DFT results

compound	space group	measured	method	V/N [Å^3/atom]
ditantalum carbide	No. 166	Ta2C (P-3m1): volume 13.77 Å³/atom (293 K, diffraction)	PET-OMAD-S (machine-learned potential)	14
WC-type niobium(III) nitride	No. 187	volume 10.44 Å³/atom (diffraction)	MACE-MPA-0 (machine-learned potential)	11
GaAlSb2	No. 160	-	SevenNet-l3i5 (machine-learned potential)	30
FeCoPtNi	No. 25	-	PBEsol	12
Sc2AlN3	C2/m	-	MACE-MPA-0 (machine-learned potential)	11
zircon-type calcium chromate(VI)	-	volume 13.89 Å³/atom (diffraction)	PBE	14
CdHgSe2	No. 156	-	PET-OMat-S (machine-learned potential)	30
TiSiO4	F-43m	-	PBEsol	21